First-principles data

We ran PBE on the (110) surface of HgTe [F-43m] (11.8 Å film) and found that its E_vac − E_CBM is 4.58 eV. When HgTe (F-43m) is measured, the electron affinity is 5.5 eV. We ran PET-OMat-S (machine-learned potential) on a (1 0 0)-oriented surface of PdZnAl4 [#97] (9.3 Å slab) and found that its specific surface energy is 0.92 J m⁻². When a (0 0 1)-oriented surface of pyrite-type IrO2 (12.2 Å slab) is calculated with PBEsol, the average nearest-neighbor distance ⟨d_NN⟩ is 1.954 Å, the separation of the film's two opposite outermost atomic planes is 11.20 Å and the shortest interatomic distance d_min is 1.870 Å. We ran PET-MAD-S 1.6+D3(BJ) (machine-learned potential) on Sb8Te3Se2S7 [#6] and found that its G_VRH is 10.28 GPa, its aggregate Young's modulus Y (VRH) is 26.95 GPa, its ω_max(Γ) of the simulation cell is 319.6 cm⁻¹, its ΔE_mix vs. Pm Sb8Se5S7 and Pm Sb8Te5S7 is 1.529 meV/atom and its Hill-averaged Poisson ratio is 0.311. When Cd4SO3 [#215] is calculated with SevenNet-l3i5 (machine-learned potential), the incompressibility is 78 GPa. We ran PBE on a neutral Ti-on-Nb antisite in TiNbCN [#123] (32-atom host supercell) and found that its electronic density of states near the Fermi level (within about 0.4 eV) is 0.397 states/eV per atom. When GeBiSbTe4 [#160] is calculated with LDA, the electron effective mass m* is 0.11 mₑ. When P incorporated on the S sublattice in Hg4SeS3 [#215] (1 out of 12) is calculated with PBEsol, the a is 5.946 Å, the ⟨d⟩ from the doped site to its 4 NNs is 2.445 Å and the change in average atomic volume is -0.360 %. We ran PBEsol on a (1 1 0)-oriented surface of LiPd2Cu [#225] (8.5 Å slab) (remark: doubtful) and found that its electronic density of states near the Fermi level (within about 0.2 eV) is 0.548 states/eV per atom. We ran PBEsol+U on the neutral Na vacancy in NaMnO2 [#2] (32-atom host supercell) (remark: doubtful) and found that its total spin moment per cell is 0.059 Bohr magnetons and its largest atomic spin magnetic moment is 3.752 Bohr magnetons. When BaHgO2 [R-3m] is calculated with PBE, the formation energy per atom is -1.62 eV per atom. When N incorporated on the O sublattice (next to 2 Nb) in Pb2FeNbO6 [#25] (doped with 16.7% nitrogen) is calculated with PBEsol (remark: not the ground state; doubtful), the lattice constant c is 4.108 Å. We ran PBE on a (11-20)-oriented surface of FeNiSi4 [#166] (7.6 Å slab) (remark: doubtful) and found that its electronic density of states near the Fermi level (within about 0.2 eV) is 0.689 states/eV per atom. We ran SevenNet-l3i5 (machine-learned potential) on the neutral O vacancy (next to 1 Ti) in Ba2TiSnO6 [#38] (30-atom cell, chemical potentials of the pure elements) and found that its formation energy is 5.00 eV. When a neutral O vacancy (3-fold site) in MgV2O6 [C2/m] (27-atom cell, from the pure elements) is calculated with PBEsol (remark: doubtful: it includes the strain energy of another functional's geometry), the formation energy is 4.76 eV. When a (001)-oriented film of PbSe (roughly 9 Å in thickness, outermost Pb sites occupied by Ba) is calculated with revPBE, the E_vac − E_CBM is 2.23 eV. We ran r²SCAN+rVV10 on a (0 1 0)-oriented surface of orthorhombic PdS2 [#61] (5.6 Å slab) and found that its E_vac − E_CBM is 4.97 eV. We ran PBE+D3(BJ) on Fe3SSe2 [P3m1] and found that its electronic density of states near the Fermi level (within about 0.4 eV) is 1.020 states/eV per atom, its spin polarisation in the vicinity of the Fermi level is -8.79 % and its largest atomic spin magnetic moment is 2.379 Bohr magnetons. We ran SevenNet-0+D3(BJ) (machine-learned potential) on monoclinic GaTe [C2/m] and found that its formation energy per atom is -0.31 eV per atom. Measurements on GaTe (C2/m) find a formation enthalpy of -78.8 kJ/mol (298 K, calorimetry). When a (1 1 0)-oriented surface of CsCl-type ScRu (11.2 Å slab) is calculated with PBE, the electronic density of states near the Fermi level (within about 0.2 eV) is 0.791 states/eV per atom. When Y6TaNbO14 [#12] is calculated with MACE-MPA-0 (machine-learned potential), the Debye temperature from elastic constants is 538.2 K. We ran PBE on Al5Ga3PAs7 [#8] and found that its mass per unit volume is 4.014 g/cm^3, its average nearest-neighbor distance ⟨d_NN⟩ is 2.458 Å, its a is 13.38 Å, its b lattice parameter is 4.039 Å, its lattice constant c is 13.98 Å and its lattice parameter β (conventional cell) is 100.0 deg. We ran HSE06 on TiO2 [#180] and found that its calculated widest DOS gap near the Fermi level E_F is 4.990 eV and its calculated energy gap between occupied and unoccupied states is 4.990 eV. When TiO2 (I41/amd) is measured, the band gap is 3.4 eV. When CdSnAsP [I212121] is calculated with PET-OMAD-S (machine-learned potential), the volume is 26.5 A^3/atom.